When cubic Na3LuF6 (No. 206) is calculated with r²SCAN, of the electrons alone, at long wavelengths, the refractive index is 1.372 and the Δn is 0.000.

When orthorhombic bismuth sulfide chloride (BiSCl) (No. 59) is calculated with r²SCAN+rVV10, the cell volume per atom is 27.7 Å3/atom. In experiments on BiSCl (Pnma), the volume is 25.79 Å³/atom (diffraction).

We ran isotropic Eliashberg theory in PBEsol on cubic YRe2 (No. 227) and found that its superconducting transition temperature from isotropic Eliashberg theory is 6.8 K. As measured, YRe2 (C14, P63/mmc) has a superconducting temperature of 1.83 K.

We ran HSE06 on Ca2TiSi3O10 (P-1) and found that its calculated smallest direct band-gap energy Eg,dir is 4.77 eV.

When CaAuBi (F-43m) is calculated with r²SCAN, the cell volume per atom is 27.5 Å3/atom. Measurements on it find a volume of 26.80 Å³/atom (diffraction).

When orthorhombic CsCdIn2 (No. 63) is calculated with r²SCAN+rVV10, the fraction of incident solar radiation absorbed by a flat surface is 46 %, the Q_LSP (−ε′/ε″) at 633 nm is 0.00, the reflectance at 633 nm is 52 %, the T_vis (daylight, 10 nm thick film) is 48 % and the absolute reflectance anisotropy between polarizations at 633 nm is 54 points.

We ran r²SCAN+rVV10 on Zn(OH)F (R3m) and found that its formation energy per atom is -1.82 eV atom⁻¹.

When trigonal SrCa2Sc6O12 (No. 147) is calculated with HSE06 (remark: without LO-TO splitting), the highest phonon wavenumber at q = 0 (without LO–TO splitting) is 669 1/cm.